Simulation summary

compound & symmetry & system & method & remark & result & measured \\
\hline
β-Fe₂PO₅ & I4₁/amd & 2.5 GPa & PBEsol & - & near-Fermi-level density of states (DOS, window half-width ≈ 0.4 eV) 0.535 states/eV per atom; maximum atom-resolved spin moment 3.687 μ_B & Fe2PO5 (Pnma) at ambient pressure: ordered moment 4.22 μB (for Fe, the larger of two iron sites, at 12.1 K) \\
GaAlO3 & R32 & - & AM05 & - & directionally averaged hole effective mass (harmonic mean) 1.764 mₑ & - \\
TiTaCoAl & Pmmm & [001], [100] shear strain component = +3.38% & PBE & - & nearest-neighbor distance averaged over all atoms 2.689 Å; d_min(Ti–first shell) 2.689 Å; longest Ti–neighbour distance in the first coordination sphere 2.876 Å & - \\
MnI2 & P-3m1 & at 2 GPa & HSE06 & not the ground state & calculated VBM–CBM gap 2.9 eV & MnI2 (P-3m1): band gap 4.4 eV (film, 1 layer, scanning tunnelling microscopy and spectroscopy) \\
AgNi & P3m1 & - & vdW-DF-cx & - & near-Fermi-level density of states (DOS, window half-width ≈ 0.2 eV) 1.155 states/eV per atom; mean Fermi speed 2.449 10⁵ m/s; spin polarisation in the vicinity of the Fermi level -66.48 %; maximum atom-resolved spin moment 0.531 μ_B & - \\
HfTaTiSi₆ & P2 & - & PBE+rVV10L & - & near-Fermi-level density of states (DOS, window half-width ≈ 0.2 eV) 0.281 states/eV per atom & - \\
4H-Ge & P63/mmc & -4.5% biaxial strain in the (0001) plane & PBE & - & lowest zone-centre optic mode frequency (negative when imaginary) 42.58 cm^-1 & - \\
Hg2SSe & P3m1 & -2% biaxial strain in the (0001) plane & WC & - & energy relative to the unstrained structure 5.383 meV atom⁻¹; direction-averaged in-plane stress σ_ip (positive for tension) -1.555 GPa & - \\
CdInGaS₄ & P222 & - & PBEsol & doubtful & directionally averaged hole effective mass (harmonic mean) 0.424 mₑ & - \\
AuBiS₂ & Amm2 & - & PET-OMat-S (machine-learned potential) & - & volume per atom 22 Å3/atom & - \\
baddeleyite titanium(IV) oxide & - & - & PBEsol0 & - & calculated VBM–CBM gap 4.5 eV & TiO2 (phase not stated): band gap 3.2 eV (bulk) \\
H₂NbSbO₆ & R3̄ & - & AM05 & - & electron band mass 0.88 mₑ & - \\
Cr₂SO₉ & Cmmm & - & PBE & - & volume per atom 12 Å3/atom & - \\
NaCoO₂ (sodium cobalt oxide) & P3̄m1 & - & PBE & - & energy relative to the R3̄m phase 45.40 meV atom⁻¹ & - \\
Sr₂Hg₄CdIn & R3̄m & -0.8% [11̄00] uniaxial strain & vdW-DF-cx & - & near-Fermi-level density of states (DOS, window half-width ≈ 0.2 eV) 0.388 states/eV per atom; energy relative to the unstrained structure 0.170 meV atom⁻¹; uniaxial stress (tension positive) -0.372 GPa & - \\
AuAgIn₃ & C2 & - & r2SCAN & - & theoretical density 9.422 g/cm³; nearest-neighbor distance averaged over all atoms 2.830 Å; unit-cell edge length a 11.89 Å; lattice parameter b 6.813 Å; lattice parameter c 5.750 Å; β (conventional cell) 100.8 degrees & - \\
Ga₄Te₂SeS & - & two-dimensional (2D) nanosheet, +2.4% equibiaxial in-plane strain & PET-OMat-S (machine-learned potential) & - & energy relative to the unstrained structure 8.851 meV atom⁻¹; avg. in-plane σ_2D (tension > 0) 1.669 N/m & - \\
Mn3Ni3BiP2 & P-6 & - & LDA & - & near-Fermi-level density of states (DOS, window half-width ≈ 0.2 eV) 0.762 states/eV per atom; spin polarisation in the vicinity of the Fermi level -14.86 %; maximum atom-resolved spin moment 3.258 μ_B & - \\
TaMoSeTe3 & - & sheet, +2% uniaxial strain in its plane, at right angles to a shortest lattice vector, other dimensions held & LDA+SOC & doubtful & workfunction 5.2 eV & - \\
Zn₃SSeTe & P3m1 & - & GW (G0W0@PBE) & - & calculated minimum direct band gap 0.841 eV & - \\
cubic perovskite caesium tin iodide & - & -0.8% [001] uniaxial strain & r2SCAN & - & energy relative to the unstrained structure 0.405 meV atom⁻¹; uniaxial stress (tension positive) -0.340 GPa & - \\
Na₄H₃F & P4/mmm & [110], [001] shear strain component = +1.5% & r2SCAN & - & energy relative to the unstrained structure 0.201 meV atom⁻¹; τ 0.362 GPa & - \\
TiGeO4 & Cmmm & - & PBE & - & volume per atom 10 Å3/atom & - \\
BaCaZr2O6 & P4/mmm & on the lattice of BaSrZr2O6 & HSE06@PBE & - & calculated VBM–CBM gap 5.1 eV & - \\
Sc2In2YN5 & Imm2 & - & LDA & doubtful & directionally averaged hole effective mass (harmonic mean) 0.356 mₑ & - \\
MnCo₂Ni & P4/mmm & - & PBEsol & - & formation energy per atom 0.0 eV per atom & - \\
β-Si3N4 & P63/m & - & PET-OMAD-S (machine-learned potential) & - & elastic constant C44 83.70 GPa; ν (Hill average) 0.302; theoretical Vickers hardness (H_v, empirical model) 16.24 GPa; longitudinal sound speed in the polycrystalline material 10.94 km/s; aggregate shear-wave velocity V_S 5.822 km/s; Debye temperature from elastic constants 884.8 K & C44 106 GPa (β, pressureless sintered polycrystal, single-crystal constants derived from X-ray elastic constants via Kröner model, X-ray diffraction), Poisson's ratio 0.26 (ceramic, hot-pressed, 0% open porosity), Vickers hardness 1600 kgf/mm² (298 K, hot-pressed, commercial ceramic, second analysis), longitudinal speed of sound 10.6 km/s (β, ceramic, sintered, acicular grains in fine-grained matrix); Si3N4 (phase not stated): transverse speed of sound 6204 m/s (ceramic), Debye temperature 1248 K \\
MnFe & Pm3̄m & +1.5% [111] uniaxial strain & MACE-MPA-0 (machine-learned potential) & - & volume per atom 11 Å3/atom & - \\
AgGaSeTe & P3m1 & - & PET-MAD-S 1.6 (machine-learned potential) & - & lowest zone-centre optic mode frequency (negative when imaginary) 34.62 cm^-1 & - \\
Pt3Ni3Pb2 & P-4m2 & - & LDA & doubtful & near-Fermi-level density of states (DOS, window half-width ≈ 0.2 eV) 0.368 states/eV per atom & - \\
Cr₈Mn₄Ge₃Si & R3̄m & - & PBE & - & formation energy per atom 0.0 eV per atom & - \\
CsRbBr₈ & Pc & - & LDA & - & volume per atom 32 Å3/atom & - \\